Calculated properties

PBE predicts that RbCaInP2 (P-4m2, No. 115) (-1.2% biaxial strain in the (001) plane) has a calculated direct gap E_g,dir of 0.902 eV.
PBE gives VHfCN (P4/mmm, No. 123) (-2% biaxial strain in the (001) plane) (remark: doubtful) a spin polarization near E_F of 7.83 %, a maximum local spin moment of 0.189 μB and a total energy per atom referenced to zero strain of 17.24 meV/atom.
r²SCAN predicts that YSc2AlN4 (Cm, No. 8) (+1.5% biaxial strain in the (100) plane, other dimensions held) has an avg. NN distance r_NN of 2.151 Å, a shortest center-to-vertex distance in the Al coordination polyhedron of 2.011 Å and a distance from aluminum to the furthest atom in its first coordination sphere of 2.193 Å.
PBE predicts that MgMnSe2 (P-4m2, No. 115) has a net magnetic moment μ of 0.0 μB per atom.
PBEsol gives AuScTi2O6 (Pmm2, No. 25) a formation enthalpy of -2.5 eV per atom.
r²SCAN+D3(BJ) predicts that Sn5CdO6 (Pmm2, No. 25) (+1% biaxial strain in the (001) plane) (remark: doubtful) has a density of states within about 0.4 eV of the Fermi energy of 0.102 states/eV per atom.
PBE gives HfC (P3m1, No. 156) (remark: without LO-TO splitting) a highest Γ-point phonon frequency of 913 cm⁻¹.
PBE gives HgMg2SeTe2 (I-4m2, No. 119) a calculated direct gap E_g,dir of 0.722 eV.
PBEsol gives HfZr2TiO8 (C222, No. 21) (+3% biaxial strain in the (001) plane) a mean atomic volume of 14 Å3/atom.
As measured, ZnGeP2 (I-42d) has a volume of 20.05 Å³/atom (diffraction). PET-OMat-S (machine-learned potential) predicts that chalcopyrite ZnGeP2 (I-42d) has a mean atomic volume of 20 Å3/atom.
PBE gives GaB2P3 (I-4m2) an electron effective mass m* of 0.34 m_e.
r²SCAN predicts that MgCd5S6 (P31m, No. 157) (+3% uniaxial strain along [0001]) has an average Poisson strain of -0.950 %.
PBEsol gives TiPdAgGa (F-43m, No. 216) a calculated E_gap of 0.0 eV.
GFN1-xTB (tight binding) gives Ti3CN2 (P-3m1, No. 164) (+1% biaxial strain in the (0001) plane) a lowest ω_opt(Γ) (< 0 if imaginary) of 118.3 cm⁻¹.
PBEsol predicts that ordered Ga0.875Al0.125N (P3m1, No. 156) (+2% biaxial strain in the (0001) plane) has a calculated E_gap of 1.9 eV.
LDA gives Ni3Ag3Sn2 (Pmm2, No. 25) (-1.6% uniaxial strain along [001]) a calculated E_gap of 0.0 eV.
PBEsol predicts that ZrSi3O8 (Cmmm, No. 65) has a Debye temperature from elastic constants of 908.5 K.
PET-OMat-S (machine-learned potential) gives ordered Hf0.75Ti0.25W2 (R3m, No. 160) (-1.6% uniaxial strain along [0001]) a total energy per atom referenced to zero strain of 3.887 meV/atom and a uniaxial tensile stress (negative in compression) of -4.269 GPa.
AM05 predicts that NbSn3S4Se4 (Pm) has a density of states within about 0.4 eV of the Fermi energy of 0.325 states/eV per atom.
PBEsol predicts that CoAuGeSi (Pmn21, No. 31) (-3.6% biaxial strain in the (010) plane, other dimensions held) has an avg. NN distance r_NN of 2.327 Å, a shortest center-to-vertex distance in the Au coordination polyhedron of 2.334 Å and a distance from gold to the furthest atom in its first coordination sphere of 2.870 Å.
revPBE gives InAlN2 (P3m1) (+0.5% biaxial strain in the (0001) plane) an electron effective mass m* of 0.14 m_e.
WC gives AlTaO4 (Cmmm) (+1.8% shear strain between [100] and [001]) a lowest ω_opt(Γ) (< 0 if imaginary) of 101.5 cm⁻¹.
HSE06@PBE predicts that SrIn2P2 (P63/mmc, No. 194) has a calculated direct gap E_g,dir of 1.013 eV.
PET-MAD-S 1.6 (machine-learned potential) gives TlInN2 (P3m1, No. 156) (-1% biaxial strain in the (10-10) plane) a mean atomic volume of 16 Å3/atom.